NbN (space group Fm-3m) / PET-OMAD-S (machine-learned potential) / V/N: 10.5 Å³/atom; vs measured: volume 10.47 Å³/atom (diffraction)
ordered Ba0.5Sr0.5TiO3 (space group Fm-3m), (001) biaxial strain, ε = +3% / DFT (PBE) / V/N: 13.2 Å³/atom
PdNiSi2 (space group Pmn2_1) / DFT (PBE) / V/N: 13.7 Å³/atom
Janus SnSSe (space group P3m1), (0001) biaxial strain, ε = -1.6% / PBE+D3 / V/N: 24.3 Å³/atom
TaNb3N4 (space group R-3m) / DFT (r2SCAN) / V/N: 10.7 Å³/atom
NiMn (space group P4/mmm) / DFT (PBEsol) / V/N: 11.0 Å³/atom; vs measured: volume 11.89 Å³/atom (diffraction)
BaAl4 (space group I4/mmm), at 6 GPa / PET-OMat-S (machine-learned potential) / V/N: 21.5 Å³/atom
ZrWO5 (space group Pmn2_1), (010) biaxial strain, ε = +2.4% / PET-OMAD-S (machine-learned potential) / V/N: 14.8 Å³/atom
LiInO2 (space group Cmmm) / DFT (PBEsol) / V/N: 13.5 Å³/atom
Hf2ZrSiO8 (space group R3m) / DFT (r2SCAN) / V/N: 10.1 Å³/atom
Ti2TaRu3 (space group P4/mmm) / SevenNet-l3i5 (machine-learned potential) / V/N: 15.2 Å³/atom
ordered Cd0.25Hg0.25Zn0.5S (space group P3m1) / DFT (r2SCAN) / V/N: 22.5 Å³/atom
Sn3Si4C3Ge4 (space group R3m), under an applied pressure of 4 GPa / r2SCAN+rVV10 / V/N: 17.3 Å³/atom
GeSn2C3 (space group P3m1), under an applied pressure of 4 GPa / rev-vdW-DF2 / V/N: 14.6 Å³/atom
HfSi2GeO8 (space group Pm) / SevenNet-l3i5 (machine-learned potential) / V/N: 14.5 Å³/atom
InTi2S4I (space group P4/mmm) / DFT (PBEsol) / V/N: 25.9 Å³/atom
In3Ga2Al2As7 (space group R3m), (0001) biaxial strain, ε = +0.5% / PET-OMat-S (machine-learned potential) / V/N: 26.4 Å³/atom
InAl3P2As2 (space group R3m), -1.5% biaxial strain in the (0001) plane / GFN1-xTB (tight binding) / V/N: 22.2 Å³/atom
VSi5C6 (space group P-4m2), under an applied pressure of 5 GPa / PET-OMat-S (machine-learned potential) / V/N: 10.5 Å³/atom
ordered CuTe0.5Se0.5 (space group P-6m2), (0001) biaxial strain, ε = -3% / MS2 / V/N: 17.8 Å³/atom
Sr4Nb2O9 (space group P-3m1) / DFT (r2SCAN) / V/N: 15.4 Å³/atom
ordered W0.5Mo0.5Se2 (space group C2/m), uniaxially strained by -3% along [010] / PBE+D3(BJ) / V/N: 19.4 Å³/atom
NbMoSe3Te (space group P3m1) / rev-vdW-DF2 / V/N: 22.4 Å³/atom
wurtzite Si0.5Ge0.5, uniaxially strained by -1.2% along [0001] / DFT-LDA / V/N: 20.4 Å³/atom
Ti3Mo3C2N4 (space group P3m1) / DFT (PBE) / V/N: 10.2 Å³/atom
BiSH (space group P4/nmm) / revPBE / V/N: 17.4 Å³/atom
CsCrP2Se7 (space group C2) / DFT (PBE) / V/N: 31.8 Å³/atom
CoRu (space group Pm-3m) / DFT (PBE) / V/N: 12.5 Å³/atom
ZrNbN2 (space group P-3m1) / PET-OMat-S (machine-learned potential) / V/N: 11.9 Å³/atom
HfZrCrN3 (space group P3m1) / DFT (PBE) / V/N: 10.9 Å³/atom
CuAu-ordered Ga0.5In0.5Sb (space group P-4m2) / DFT (PBEsol) / V/N: 31.4 Å³/atom
Zr2MnP2 (space group P63/mmc) / DFT (PBE) / V/N: 16.2 Å³/atom